| compound | space group | case | method | remark | result | expt. |
|---|---|---|---|---|---|---|
| trigonal gadolinium oxyselenide | P-3m1, No. 164 | - | HSE06 hybrid DFT | - | highest spin magnetic moment among all atomic sites 6.871 μ_B | - |
| trigonal In2GaNSb2 | P3m1, No. 156 | - | GGA-PBEsol | - | crystal density 6.007 g/cm³; mean nearest-neighbor separation 2.413 Å; lattice parameter a 4.119 Å; lattice parameter c 10.48 Å; average distance from the N site to its 4 nearest neighbors 2.352 Å | - |
| Fe6CoPd | Amm2 | +2.25% shear strain between [100] and [010] | GGA-PBEsol | - | magnetization M 2.24 μB/atom | - |
| ScInAl2O6 | P-3m1 | -2% uniaxial strain along [11-20] | SevenNet-0 (machine-learned potential) | - | strain energy 2.654 meV atom⁻¹; uniaxial stress σ (positive in tension) -3.886 GPa | - |
| rhombohedral Fe2S3O12 | - | -1% isotropic strain within the (0001) plane | GGA-PBEsol | - | magnetization M 0.59 μB/atom | - |
| monoclinic tin(IV) bromide | P2_1/c, No. 14 | - | r2SCAN+D3(BJ) | doubtful | directionally averaged hole effective mass (harmonic mean) 1.427 m0 | - |
| Ni3B | Pnma | -2.4% uniaxial strain along [010] | r2SCAN meta-GGA | - | lattice parameter a 5.211 Å; unit cell dimension b 6.399 Å; lattice parameter c 4.364 Å; crystal density 8.530 g/cm³; mean nearest-neighbor separation 2.014 Å; shortest center-to-vertex distance in the B coordination polyhedron 2.013 Å | Ni3B (Pnma): a = 5.227, b = 6.613, c = 4.39 Å (powder XRD, on the paper's own axes); unstrained Ni3B (Pnma): density 8.17 g/cm³ (298 K) |
| monoclinic Ta3CrN4 | C2/m, No. 12 | under 10 GPa | GGA-PBEsol | - | lattice parameter a 4.912 Å; unit cell dimension b 2.837 Å; lattice parameter c 11.19 Å; crystal density 13.87 g/cm³; mean nearest-neighbor separation 2.134 Å; average distance from the Ta site to its 6 nearest neighbors 2.191 Å | - |
| orthorhombic Ni3Zn3GaSb | Amm2, No. 38 | -2.4% isotropic strain within the (001) plane | GGA-PBEsol | - | density of electronic states g(E) within roughly 0.2 eV on either side of the Fermi level 0.431 states/eV per atom; strain energy 6.876 meV atom⁻¹; direction-averaged in-plane stress σ_ip (positive for tension) -3.346 GPa | - |
| trigonal HfSnS2Se2 | P3m1, No. 156 | - | PBE+D3(BJ) | - | volume per atom 23.6 Å3/atom | - |
| orthorhombic AuIn8Sb | C222, No. 21 | - | GGA-PBE | - | formation energy per atom -0.05 eV per atom | - |
| Se | P3121 | - | DFT-LDA | - | directionally averaged hole effective mass (harmonic mean) 0.225 m0 | hole mass 1.4 m_e (trigonal, density-of-states) |
| Ni | Fd-3m | - | GGA-PBE | doubtful | magnetization M 0.52 μB/atom | Ni (Fm-3m): saturation moment per atom 0.616 μB (extrapolated to 0 K) |
| ScInSe2Te | - | free-standing 2D crystal | HSEsol | - | calculated energy gap 0.78 eV | - |
| trigonal InAlP2 | P3m1, No. 156 | - | GFN1-xTB (tight binding) | - | volume per atom 24.0 Å3/atom | - |
| NaS | P63/mmc | at 6 GPa | r2SCAN meta-GGA | - | volume per atom 18.8 Å3/atom | NaS (R-3m) at ambient pressure: volume 26.23 Å³/atom (diffraction) |
| LuMg3 | Pm-3m | - | PW91 | - | density of electronic states g(E) within roughly 0.2 eV on either side of the Fermi level 0.798 states/eV per atom; average v_F 5.185 10⁵ m/s | - |
| orthorhombic TiHf2NbO8 | Pmmm, No. 47 | - | GGA-PBE | doubtful | density of electronic states g(E) within roughly 0.4 eV on either side of the Fermi level 0.308 states/eV per atom | - |
| Ga4SeS3 | - | sheet, -0.8% uniaxial strain in its plane, at right angles to a shortest lattice vector | r2SCAN+D3(BJ) | doubtful | valence band maximum below the vacuum level 6.45 eV | - |
| hexagonal HfMoN2 | P-6m2, No. 187 | - | PET-OMat-S (machine-learned potential) | - | formation energy per atom -0.89 eV per atom | - |
| hexagonal RhCo | P-6m2, No. 187 | - | PET-OMat-S (machine-learned potential) | - | energy relative to the CuPt-type phase -29.98 meV atom⁻¹ | - |
| hexagonal Nb3AlC2 | P6_3/mmc, No. 194 | - | MACE-MPA-0 (machine-learned potential) | - | Voigt–Reuss–Hill shear modulus 116.9 GPa; VRH Young's modulus 297.5 GPa; elastic stiffness coefficient c11 364.9 GPa; elastic stiffness coefficient c12 142.6 GPa; elastic stiffness coefficient c13 146.0 GPa; elastic stiffness coefficient c33 363.5 GPa | - |
| hexagonal Ge3Si3N8 | P-6, No. 174 | +3.6% isotropic strain within the (0001) plane | GGA-PBE | - | calculated smallest direct gap 2.036 eV | - |
| hexagonal close-packed lanthanum | - | +3% (0001) biaxial strain, out-of-plane dimension fixed | revPBE+SOC | doubtful | average v_F 3.485 10⁵ m/s | - |